Q: What does GAM give for TiVMo2O6 (R3) (+3.6% biaxial strain in the (0001) plane)?
A: The net magnetization is 0.52 μB per atom.

Q: What does r²SCAN give for CoInSi (P2_1/m) (+1% biaxial strain in the (010) plane) (remark: without LO-TO splitting)?
A: The highest optical phonon frequency at Γ is 392 cm^-1.

Task: estimate the SCAN+rVV10 result for Sc2MgSe4 (R3m).
Answer: calculated band gap 0.82 eV
In experiments on Sc2MgSe4 (Fd-3m), the band gap is 2.3 eV (powder, optical absorption).

Q: What does HSE12 give for MgZnYSi2 (Pmmm)?
A: The calculated band gap is 0.00 eV.

Q: What does r²SCAN give for SnSi5 (Imm2) (remark: without LO-TO splitting)?
A: The highest optical phonon frequency at Γ is 502 cm^-1.

Q: What does r²SCAN give for KNaRb2Se2 (P4mm)?
A: The cell volume per atom is 36.3 Å3/atom.

Task: estimate the DFT-LDA result for Rb2VF4 (I4/mmm) (-1% biaxial strain in the (001) plane).
Answer: net magnetization 0.00 μB per atom

Q: What does SevenNet-0 (machine-learned potential) give for Ag8SeF6 (R-3)?
A: The G_VRH is 12.11 GPa, the Hill Young's modulus EH is 33.75 GPa, the C11 is 58.70 GPa, the C12 is 38.10 GPa, the C13 is 56.97 GPa and the C33 is 107.1 GPa.